{"formula": "Rb2HgGeSe4", "sg": "I-42m", "case": "-1.5% biaxial strain in the (100) plane, other dimensions held", "xc": "r²SCAN", "mean distance to the nearest neighbour [Å]": 2.686, "shortest distance from Hg to its first shell of neighbours [Å]": 2.707, "longest distance from Hg to its first shell of neighbours [Å]": 2.707}
{"formula": "TaCo₂Ni", "sg": "P4/mmm, No. 123", "xc": "WC", "net magnetic moment [μB/atom]": 0.19}
{"formula": "Tl₃VSe₃S", "sg": "R3m, No. 160", "xc": "r²SCAN", "formation energy [eV/atom]": -0.68}
{"formula": "AgPbTeF", "sg": "P4/nmm", "case": "at 3 GPa", "xc": "r²SCAN", "lattice constant a [Å]": 4.223, "lattice constant c [Å]": 9.688, "density [g/cm³]": 8.875, "mean distance to the nearest neighbour [Å]": 2.712, "shortest distance from F to its first shell of neighbours [Å]": 2.546, "longest distance from F to its first shell of neighbours [Å]": 2.546}
{"formula": "Rb₂KCl₃", "sg": "P3̄m1, No. 164", "case": "cell parameters taken from Rb₂KBr₃", "xc": "r²SCAN", "theoretical band gap [eV]": 5.20}
{"formula": "CuHg₂TlTe₄", "sg": "Cm, No. 8", "xc": "MACE-MPA-0 (machine-learned potential)", "formation energy [eV/atom]": -0.16}
{"formula": "YScAlN₃", "sg": "P3m1, No. 156", "case": "uniaxially strained by -2% along [0001]", "xc": "PET-OMat-S (machine-learned potential)", "energy relative to the unstrained cell [meV/atom]": 5.414, "uniaxial stress, positive in tension [GPa]": -7.481}
{"formula": "SnSi7", "sg": "P-4m2", "xc": "HSE12s", "theoretical smallest direct gap [eV]": 0.849}
{"formula": "CaGa3Al", "sg": "I4mm", "case": "at 8 GPa", "xc": "r²SCAN-L", "density of states within about 0.2 eV of the Fermi level [states/eV per atom]": 0.176}
{"formula": "WReTeSe₃", "sg": "Pmn2₁, No. 31", "xc": "SevenNet-l3i5 (machine-learned potential)", "remark": "doubtful: it includes the strain energy of another functional's geometry", "formation energy [eV/atom]": -0.27}
{"formula": "CsAg2Cl2I", "sg": "P21/m", "xc": "HSE", "remark": "doubtful", "hole mass (harmonic mean over directions) [m_e]": 2.288}
{"formula": "sulvanite-type Cu₃VTe₄", "sg": "P4̄3m, No. 215", "xc": "HSE", "theoretical band gap [eV]": 1.17}
{"formula": "Ga2B2AsPSb2", "sg": "C2", "xc": "GGA-PBEsol", "volume [Å³/atom]": 19.3}
{"formula": "SrAl₂P₂", "sg": "P6₃/mmc, No. 194", "xc": "r²SCAN", "remark": "without LO-TO splitting", "highest zone-center phonon frequency [cm-1]": 443}
{"formula": "CsRbAl₂S₄", "sg": "C2, No. 5", "xc": "MACE-MPA-0 (machine-learned potential)", "volume [Å³/atom]": 31.0}
{"formula": "VCu₂", "sg": "Cmcm, No. 63", "xc": "r²SCAN", "remark": "without LO-TO splitting", "highest zone-center phonon frequency [cm-1]": 286}
{"formula": "MgCdZn₂O₄", "sg": "I4̄m2, No. 119", "xc": "LDA", "volume [Å³/atom]": 10.2}
{"formula": "YAgSSe", "sg": "Cmm2, No. 35", "case": "uniaxially strained by +1.5% along [010]", "xc": "r²SCAN", "remark": "doubtful", "mean electronic relative permittivity": 7.462, "long-wavelength refractive index (mean over directions)": 2.732}
{"formula": "Ca₂Mg₃Pd", "sg": "R3̄m, No. 166", "xc": "SevenNet-l3i5 (machine-learned potential)", "lowest optical phonon at the zone centre (negative if imaginary) [cm⁻¹]": 28.29}
{"formula": "AlYPd₂", "sg": "P4/mmm, No. 123", "xc": "r²SCAN+rVV10", "remark": "doubtful", "density of states within about 0.2 eV of the Fermi level [states/eV per atom]": 0.450, "mean Fermi velocity [10⁵ m/s]": 5.809}
{"formula": "Ba₂TiSnS₆", "sg": "Fm3̄m, No. 225", "xc": "SCAN", "density of states within about 0.2 eV of the Fermi level [states/eV per atom]": 0.186}
{"formula": "Rb2CrCl4", "sg": "I4/mmm", "xc": "PET-OMat-S (machine-learned potential)", "volume [Å³/atom]": 29.7, "experiment": "volume = 29.78 Å³/atom (diffraction)"}
{"formula": "YIr₄In", "sg": "F4̄3m, No. 216", "xc": "GAM", "density of states within about 0.2 eV of the Fermi level [states/eV per atom]": 1.072}
{"formula": "Na₄Br₂IClF₄", "sg": "Amm2, No. 38", "xc": "r²SCAN+SOC", "mean electron effective mass [m_e]": 2.61}